When HfTa2Nb3C6 (Cm) (+3% biaxial strain in (100), no Poisson relaxation) is calculated with GGA-PBE, the density of states within about 0.4 eV of the Fermi energy is 0.339 states/eV per atom.

When Cs2RbYCl6 (Fm-3m) is calculated with GGA-PBEsol, the me* is 0.44 mₑ.

We ran optB86b-vdW on Hf3ZrMo8 (R3m) (+1.6% isotropic strain within the (0001) plane) and found that its density of states within about 0.4 eV of the Fermi energy is 0.612 states/eV per atom.

We ran PW91 on a sheet of Ge2MoCrTe6 (+0.5% uniaxial strain in its plane, at right angles to a shortest lattice vector) and found that its electron affinity is 4.8 eV.

We ran GGA-PBEsol on Nb6InSn (Pm-3) and found that its mean atomic volume is 18 Å^3/atom.

We ran PBE+U on EuMn2CoGa2 (P6/mmm) and found that its mean atomic volume is 17 Å^3/atom.

We ran MACE-MPA-0 (machine-learned potential) on SnSrZr2O6 (Amm2) and found that its mean atomic volume is 15 Å^3/atom.

We ran r²SCAN on GaAlPSb (R3m) and found that its theoretical band-gap energy is 0.6 eV.

When TiPtSe4 (P2/m) is calculated with rVV10, the ρ is 6.845 g/cm3, the average distance from each atom to its closest neighbor is 2.583 Å, the a-axis lattice constant is 5.850 Å, the lattice parameter b is 3.716 Å, the c lattice constant is 6.238 Å and the β (conventional cell) is 91.19 deg.

In experiments on unstrained Si3N4 (amorphous), the band gap is 5.0 eV (approximate value). When β-Si3N4 (P63/m) (+0.5% isotropic strain within the (0001) plane) is calculated with GGA-PBE, the theoretical band-gap energy is 4.4 eV.

When Nb2MoN3 (P-6m2) (uniaxially strained by +1.5% along [1-100]) is calculated with GGA-PBEsol, the density of states within about 0.4 eV of the Fermi energy is 0.367 states/eV per atom, the E_strained − E_unstrained is 3.484 meV per atom and the uniaxial stress σ (positive in tension) is 7.261 GPa.

We ran vdW-DF-cx on MoCo2Ge (Fm-3m) and found that its magnetization M is 0.5 Bohr magnetons per atom.

When SnGeCS (R3m) (under 4 GPa) is calculated with GGA-PBEsol, the mean atomic volume is 18 Å^3/atom.

We ran GGA-PBEsol on TiWAgCu2 (I4mm) and found that its density of states within about 0.2 eV of the Fermi energy is 0.864 states/eV per atom.

When CdHgAsCl (R3m) (under 1 GPa) is calculated with RPBE, the density of states within about 0.2 eV of the Fermi energy is 0.134 states/eV per atom.

Measurements on BaAg2SnSe4 (I222) find a volume of 27.81 Å³/atom (298 K, diffraction). When BaAg2SnSe4 (I222) is calculated with GGA-PBEsol, the mean atomic volume is 27 Å^3/atom.

When unstrained ZnSiO3 (amorphous) is measured, the density is 3.86 g/cm³ (glass). We ran GGA-PBEsol on ZnSiO3 (Imm2) (-2.4% biaxial strain in the (100) plane) and found that its a-axis lattice constant is 2.789 Å, its lattice parameter b is 10.60 Å, its c lattice constant is 5.727 Å, its ρ is 5.550 g/cm3, its average distance from each atom to its closest neighbor is 1.801 Å and its min. O–1NN distance is 1.728 Å.

When TiSnS3Se (P3m1) is calculated with PET-OMat-S+D3(BJ) (machine-learned potential), the frequency of the lowest Γ-point optical mode (negative values denote imaginary frequencies) is 32.05 cm-1.

When Ga3Al2N2As3 (R3m) is calculated with PBE+D3(BJ), the density of states within about 0.2 eV of the Fermi energy is 0.068 states/eV per atom.

We ran GGA-PBEsol on SiGe (P3m1) (+3% isotropic strain within the (11-20) plane) (remark: doubtful) and found that its E_strained − E_unstrained is 20.89 meV per atom.

When a 2D sheet of MoTe2 (-1% in-plane uniaxial strain perpendicular to the shortest lattice vector) is calculated with GGA-PBE, the a-axis lattice constant is 3.502 Å, the lattice parameter b is 6.297 Å, the average distance from each atom to its closest neighbor is 2.756 Å, the out-of-plane distance between the outermost atoms is 4.172 Å, the min. Mo–1NN distance is 2.718 Å and the first-shell Mo bond distance (max.) is 2.866 Å.

We ran GGA-PBEsol on LiIn7 (P-6m2) and found that its density of states within about 0.2 eV of the Fermi energy is 0.416 states/eV per atom.

When rhombohedral LaFeO3 is calculated with GGA-PBE (remark: doubtful), the me* is 1.78 mₑ.

When a 2D sheet of LaTe3 is calculated with r²SCAN, the average distance from each atom to its closest neighbor is 2.962 Å, the out-of-plane distance between the outermost atoms is 7.828 Å, the a-axis lattice constant is 4.120 Å, the lattice parameter b is 6.428 Å and the average of the 8 shortest interatomic distances from the La site is 3.311 Å.